Computed values

r2SCAN+D4 gives Cl2 O1 [I4₁/amd] a volume of 21.7 Å³/atom.

r2SCAN+U+rVV10 gives CdI2-type CoI₂ a volume of 31.3 Å³/atom.

HSE06 gives CsMgFeTe3 [Cmcm] a volume of 35.5 Å³/atom.

HSE06 predicts that F6 Li1 Rb2 Y1 [Fm3̄m] has a volume of 15.9 Å³/atom.

r2SCAN predicts that Cu1 La1 S2 [P2₁/c] has a volume of 20.8 Å³/atom. When it is measured, the volume is 20.86 Å³/atom (diffraction).

PBE0 gives Li2Be(CO3)2 [C2] a volume of 9.5 Å³/atom.

PBE predicts that Au6 Dy1 In1 [Pmmn] has a volume of 19.6 Å³/atom.

r2SCAN gives Fe1 Mo2 O12 S2 [P1̄] a volume of 14.6 Å³/atom.

r2SCAN gives Ga1 Ir1 La1 [Pnma] a volume of 20.8 Å³/atom.

r2SCAN gives Na2LiCuF6 [Fm-3m] a volume of 11.1 Å³/atom.

r2SCAN+rVV10 predicts that F4 Mo1 O2 V1 [I4/m] has a volume of 13.6 Å³/atom.

r2SCAN gives Na1 Nb1 Se2 [R3m] a volume of 20.4 Å³/atom. In the lab, Na1 Nb1 Se2 (P63/mmc) shows a volume of 20.10 Å³/atom (diffraction).

r2SCAN+rVV10 gives Cu3 Se2 Tl1 [C2/m] a volume of 19.2 Å³/atom.

r2SCAN gives Be2 F2 O1 [Cmc2₁] a volume of 8.8 Å³/atom.

r2SCAN predicts that B1 Co4 La1 [P6/mmm] has a volume of 12.9 Å³/atom.

r2SCAN predicts that B1 Be2 Co4 Li1 [I4/mmm] has a volume of 8.9 Å³/atom.

PBE predicts that In1 Pu3 Ru2 [P4/mmm] has a volume of 21.7 Å³/atom.

r2SCAN predicts that Ge1 Y1 Zr1 [I4/mmm] has a volume of 23.0 Å³/atom.

r2SCAN+U predicts that Cr3 O4 Ti1 [Cmmm] has a volume of 12.1 Å³/atom.

r2SCAN predicts that RbFeHfF7 [Amm2] has a volume of 14.7 Å³/atom.

r2SCAN gives YHfZr2N4 [R3m] a volume of 12.5 Å³/atom.

HSE06 predicts that Ba3 Hf2 O9 Zr1 [P6₃/mmc] has a volume of 15.2 Å³/atom.

PBE gives O6 V2 Zn1 [I4/mmm] a volume of 27.8 Å³/atom. In the lab, O6 V2 Zn1 (C2) shows a volume of 11.07 Å³/atom (diffraction).

r2SCAN predicts that O5 V2 [R3̄m] has a volume of 15.6 Å³/atom. When O5 V2 (Pmmn) is measured, the volume is 12.65 Å³/atom (diffraction).